{"compound": "4H-zinc(II) sulfide", "space_group": "P63mc, No. 186", "system": "+1% biaxial strain in the (0001) plane", "method": "Stillinger-Weber (force field)", "atomic volume [Å^3/atom]": 19.9, "observed": "unstrained ZnS (4-layer polytype, P63mc): volume 19.81 Å³/atom (diffraction)"}
{"compound": "HfV", "space_group": "P-6m2", "method": "DFT (PBEsol)", "atomic volume [Å^3/atom]": 17.9}
{"compound": "TlMnTaO4", "space_group": "P4322", "method": "PBE+U", "atomic volume [Å^3/atom]": 14.8}
{"compound": "Pt3Pd5Si4", "space_group": "P3m1, No. 156", "method": "DFT (PBEsol)", "atomic volume [Å^3/atom]": 14.9}
{"compound": "AlB2-type hafnium diboride", "method": "DFT (PBEsol)", "atomic volume [Å^3/atom]": 9.7, "observed": "volume 9.90 Å³/atom (diffraction)"}
{"compound": "HTaO3", "space_group": "R3c, No. 161", "method": "PET-OMat-S (machine-learned potential)", "atomic volume [Å^3/atom]": 9.1}
{"compound": "Al2SiO5", "space_group": "Cmcm, No. 63", "method": "r2SCAN meta-GGA", "atomic volume [Å^3/atom]": 9.2, "observed": "Al2SiO5 (P-1): volume 9.19 Å³/atom (diffraction)"}
{"compound": "PbSiCSn", "space_group": "Cm, No. 8", "system": "at 0.5 GPa", "method": "DFT (PBEsol)", "atomic volume [Å^3/atom]": 20.2}